DFT results

La3TiAl2O9 (P4/mmm) by DFT (PBEsol) => atomic volume 11.2 Å^3/atom
As4 C1 Cr4 Mo1 (P3m1, No. 156) by PET-OMat-S (machine-learned potential) => bulk modulus B0 165 GPa
nickeline (NiAs), +2% equibiaxial strain in (10-10) by DFT (PBEsol) (remark: without LO-TO splitting) => highest Γ-point phonon frequency 270 cm^-1
S2 Sn1 Te2 W1 (P3m1, No. 156) by MACE-MPA-0 (machine-learned potential) (remark: doubtful: it includes the strain energy of another functional's geometry) => E_f -0.17 eV per atom
Ru4GeSi3 (R3) by PET-OMAD-S+D3(BJ) (machine-learned potential) => modulus of rigidity (Hill average) 97.50 GPa, Young's modulus E in the Hill approximation 253.8 GPa, elastic constant C11 356.9 GPa, elastic constant C12 151.0 GPa, elastic constant C13 133.2 GPa, elastic constant C33 369.1 GPa
rhombohedral CsGeBr3 (R3m), +2.25% shear strain between [0001] and [11-20] by DFT (PBEsol) => calculated Eg 0.48 eV
NbWS3Se (P3m1), +3% biaxial strain in the (0001) plane by GFN1-xTB (tight binding) (remark: doubtful: it relaxed to a cell whose proportions differ from the given one's by over 8%) => calculated Eg 0.00 eV
Mo3 S8 W1 (Pmm2, No. 25), +3% equibiaxial strain in (010) by MACE-MPA-0+D3(BJ) (machine-learned potential) => atomic volume 18.7 Å^3/atom
4H-SrMnO3 (P63/mmc), -4.5% biaxial strain in the (0001) plane, other dimensions held by DFT (PBE) (remark: not the ground state) => net spin moment 0.60 μ_B/atom
Sn2SiGe3 (Imm2), -1% biaxial strain in the (001) plane by DFT-LDA => density of electronic states g(E) within roughly 0.2 eV on either side of the Fermi level 0.029 states/eV per atom, elastic strain energy 1.838 meV per atom, mean in-plane stress σ∥ (positive = tensile) -1.196 GPa
B2 RuAl (Pm-3m), -2.4% uniaxial strain along [110] by DFT (PBE) => lowest ω_opt(Γ) (< 0 if imaginary) 293.9 cm^-1
Bi1 Ca1 Mg2 P1 (P3m1, No. 156) by DFT (PBEsol) => elastic constant C13 26.41 GPa, elastic constant C33 77.26 GPa, elastic constant C44 36.03 GPa
zinc-blende GaN (F-43m, No. 216), (001) in-plane biaxial strain of +3%, no out-of-plane cell relaxation by GW (G0W0 from LDA) => calculated lowest direct bandgap 2.437 eV; vs experiment: unstrained GaN (cubic, F-43m): band gap = 3.3 eV
S1 Si1 Ta2 (Amm2, No. 38) by PET-OMat-S (machine-learned potential) => atomic volume 16.7 Å^3/atom
S1 Se1 Sn1 Zn1 (P3m1, No. 156) by DFT (PBEsol) (remark: doubtful) => length of lattice vector c 7.755 Å
Au1 I1 Te2 (Pmma, No. 51), (001) in-plane biaxial strain of +2.4%, no out-of-plane cell relaxation by r2SCAN meta-GGA => calculated Eg 0.00 eV
fluorite-type CoSi2 (Fm-3m, No. 225), +2% equibiaxial strain in (001) by DFT (PBE) => calculated Eg 0.00 eV
2H-SiC, +1.2% equibiaxial strain in (10-10) by AM05 => direction-averaged hole mass mh (harmonic mean) 0.680 m_e, elastic strain energy 5.086 meV per atom, mean in-plane stress σ∥ (positive = tensile) 6.343 GPa; vs experiment: unstrained SiC (4H, P63mc): hole mass = 1 m_e (density-of-states)
Cu1 In1 Te2 (P4/mmm, No. 123) by DFT (PBE) => atomic volume 26.0 Å^3/atom; vs experiment: Cu1 In1 Te2 (I-42d): volume = 29.33 Å³/atom (diffraction)
TaNbCN (Pmm2), +1.2% biaxial strain in the (010) plane by DFT (PBE) => atomic volume 11.5 Å^3/atom
Bi4 Cr1 Eu2 Mn1 (Imm2, No. 44) by DFT (PBEsol) => maximum local spin moment 6.724 μB
rock-salt TiN, +3% equibiaxial strain in (110) by LAK => density of electronic states g(E) within roughly 0.2 eV on either side of the Fermi level 0.452 states/eV per atom, Fermi velocity averaged over the Fermi surface 6.653 10⁵ m/s, elastic strain energy 32.66 meV per atom, mean in-plane stress σ∥ (positive = tensile) 16.24 GPa
ZnSn2O3, sheet by r2SCAN+rVV10 => conduction-band effective mass 0.57 m_e
Al2 Lu1 O6 Sc1 (P2_1/c, No. 14) by DFT (PBEsol) => lowest ω_opt(Γ) (< 0 if imaginary) -113.5 cm^-1